Calculated properties

orthorhombic CsHoSiS4 in P212121 / r2SCAN meta-GGA / volume 27.0 A^3/atom [observed: volume 26.58 Å³/atom (diffraction)]
rhombohedral GdLuI6 in R3 / r²SCAN+rVV10 / volume 41.7 A^3/atom
FeSi-type CrGe / DFT (PBEsol) / volume 13.0 A^3/atom
orthorhombic Mg7CrTa16O48 in Fmmm / DFT (PBEsol) / volume 11.4 A^3/atom